Calculated properties

SiGe [Imm2] (biaxially strained by -2.25% in the (100) plane) was studied in Tersoff (force field) (remark: without LO-TO splitting), where its maximum zone-center phonon frequency (no LO-TO splitting) equals 547 cm^-1. Experiment gives Si0.5Ge0.5 (diamond-type random alloy, Fd-3m) a highest zone-centre phonon of 490 cm⁻¹ (film, 300 K, Raman scattering).
Within PET-OMAD-S (machine-learned potential), Cu3Au-type Au3Li is found to have a volume of 15.8 Å³/atom. When Au3Li (Pm-3m) is measured, the volume is 15.68 Å³/atom (diffraction).
Within GGA-PBEsol, hexagonal lithium peroxide [P63/mmc] is found to have an effective mass of electrons of 0.90 m0.
Ge5SiN8 [F-43m] (uniaxial strain ε = +1.5% along [001]) was studied in DFT-LDA, where its theoretical Eg (direct) equals 1.640 eV.
HfOS (hafnium oxysulfide) [P213] was studied in DFT-LDA, where its volume equals 14.4 Å³/atom.
Within MACE-MPA-0 (machine-learned potential), HgPCl [R3m] (remark: doubtful: it includes the strain energy of another functional's geometry) is found to have an E_f of -0.16 eV per atom.
Within PET-OMAD-S (machine-learned potential), TiMoN2 [R-3m] is found to have a c44 of 182.5 GPa, an isotropic Poisson ratio (VRH) of 0.324, a longitudinal acoustic velocity (polycrystalline average) of 7.789 km s⁻¹, a shear sound speed (polycrystalline) of 3.971 km s⁻¹ and an elastic-constant Debye temperature TD of 624.2 K.
VMo2IrO8 [Imm2] (at 10 GPa) was studied in GGA-PBE, where its DOS within ~0.4 eV of EF equals 0.338 states/eV per atom.
Within GGA-PBEsol, MgSiN2 (magnesium silicon nitride) [R3m] is found to have an εs of 9.4. In the lab, MgSiN2 (Pna21) shows a static permittivity of 9.5 (powder).
Within rSCAN, a two-dimensional (2D) nanosheet of TiSnTeSSe2 (+0.5% in-plane biaxial strain) is found to have an ionization energy of 5.87 eV.
Within HSE06@PBE, MgGeO3 [R-3] (on the lattice of MgSiO3) is found to have a theoretical energy band gap of 6.59 eV. As measured, unstrained MgGeO3 (Pbca) has an optical gap of 5.68 eV (polycrystal, 295 K, diffuse reflectance).
K2SeO [P63mc] (uniaxial strain ε = -0.8% along [0001]) was studied in PET-OMat-S (machine-learned potential), where its volume equals 26.8 Å³/atom.
CSi13 [R3] was studied in DFT-LDA, where its effective mass of electrons equals 0.26 m0.
Within GGA-PBE, Ti4MoCN4 [Imm2] (+2.25% strain along [010], no Poisson relaxation) is found to have a DOS within ~0.2 eV of EF of 0.491 states/eV per atom, a strain energy of 8.818 meV per atom and a uniaxial stress (tension positive) of 11.77 GPa.
Sr [Im-3m] (+0.8% biaxial strain in the (001) plane) was studied in PBEsol+D3(BJ), where its DOS within ~0.2 eV of EF equals 1.134 states/eV per atom.
Ni2SnBi [P-6m2] (at 4 GPa) was studied in r²SCAN, where its cell length a equals 3.977 Å, its c lattice constant equals 15.30 Å, its D_calc equals 10.58 g/cm3, its average nearest-neighbor distance equals 2.564 Å, its minimum first-shell coordination distance d_min of Sn equals 2.583 Å and its maximum first-shell Sn–neighbour separation r_max equals 2.630 Å.